First-principles data

In4SiGeS2Te4 (Amm2), at 0.5 GPa by PBEsol -> volume 25.3 Å³/atom
Cu3UO4 (I4/mmm) by PBEsol -> formation energy -1.33 eV/atom
ScNb2Si (scandium niobium silicide) (P4/mmm, tetragonal) by HSE06 -> density of states within about 0.2 eV of the Fermi level 0.611 states/eV per atom
Si3C (P-3m1), +3% uniaxial strain along [11-20] by PBEsol -> volume 14.7 Å³/atom
GaSnSbTe4 (R3m, rhombohedral) by rVV10 -> formation energy -0.17 eV/atom
Ga2Al2P3Sb (C2, monoclinic), cell parameters taken from Ga2Al2As3Sb by r2SCAN (remark: without LO-TO splitting) -> highest zone-center phonon 383 cm-1
SiF4 (I-43m, cubic), 6 GPa by rVV10 -> lowest optical phonon at the zone centre (negative if imaginary) 204.4 cm⁻¹
Y4VP2Se (P2/m, monoclinic) by BEEF-vdW -> volume 24.2 Å³/atom
Ag2TaPO6 (P-1, triclinic) by r2SCAN -> formation energy -2.00 eV/atom
Rb2AgInI4 (rubidium silver indium iodide) (P2/m, monoclinic) by PBEsol -> elastic Debye temperature 106.8 K
BaSbO3 (R3, rhombohedral), cell parameters taken from BaBiO3 by HSE06 -> theoretical smallest direct gap 3.462 eV [experiment: unstrained BaSbO3 (breathing-distorted cubic perovskite, Fm-3m): smallest direct gap = 2.54 eV (powder, 300 K, diffuse reflectance spectroscopy)]
Sn6SSe3Te2 (Pmm2, orthorhombic) by PBEsol -> lowest optical phonon at the zone centre (negative if imaginary) -83.65 cm⁻¹
Y3TiB8 (yttrium titanium boride) (P6/mmm, hexagonal) by PBEsol -> volume 11.0 Å³/atom
W3Nb (Cmcm) by PBEsol -> bulk modulus 286 GPa
CuAg2SnTe4 (copper silver tin telluride) (I-42m, tetragonal) by r²SCAN+rVV10 -> formation energy -0.11 eV/atom
Ti3Cu4Ge2 (titanium copper germanide) (P-62m, hexagonal) by r²SCAN+SOC -> volume 14.0 Å³/atom